Within LDA, SnAg2In (Fm-3m) (at 12 GPa) is found to have a calculated band gap of 0.00 eV.
Within r²SCAN, MoAg (R-3m) is found to have a density of states within about 0.2 eV of the Fermi level of 0.711 states/eV per atom and an energy relative to the P21/m structure of 130.6 meV/atom.
α-quartz SiO2 (P3221) was studied in PBE, where its energy relative to the C2221 structure equals 7.20 meV/atom.
Within r²SCAN, AuAg$_{2}$In$_{2}$ (Aea2) (at 4 GPa) is found to have a volume of 20.3 Å³ per atom.
Within GW (G0W0@PBE), HfSiC$_{2}$ (P3m1) (-1.5% biaxial strain in the (11-20) plane) is found to have a calculated smallest direct gap of 1.345 eV.
PbTi$_{2}$GeO$_{6}$ (P4mm) was studied in LAK, where its hole mass (harmonic mean over directions) equals 0.771 m_e.
Hf$_{3}$TaC$_{4}$ (Pm$\bar{3}$m) was studied in PBE, where its density of states within about 0.2 eV of the Fermi level equals 0.179 states/eV per atom.
Within HSE06, PVO$_{4}$ (I4$_{1}$/a) (remark: doubtful) is found to have a calculated smallest direct gap of 2.166 eV.
BiCl$_{3}$ (C2/m) was studied in HSE06@PBE, where its calculated smallest direct gap equals 4.079 eV.
ordered Sn$_{0.5}$Ge$_{0.5}$O$_{2}$ (P2$_{1}$/c) (-0.5% biaxial strain in the (001) plane) was studied in PBE, where its hole mass (harmonic mean over directions) equals 1.486 m_e, its energy relative to the unstrained cell equals 0.652 meV/atom and its mean in-plane stress, positive in tension equals -1.520 GPa.
Within PET-OMat-S (machine-learned potential), L10 NiFe (started as Cmmm) is found to have a volume of 11.2 Å³ per atom. Experiment gives it a volume of 11.49 Å³/atom (diffraction).
Within PBE, PtCu (P4/mmm) (at 6 GPa) (remark: without LO-TO splitting) is found to have a highest zone-center phonon of 239 cm⁻¹.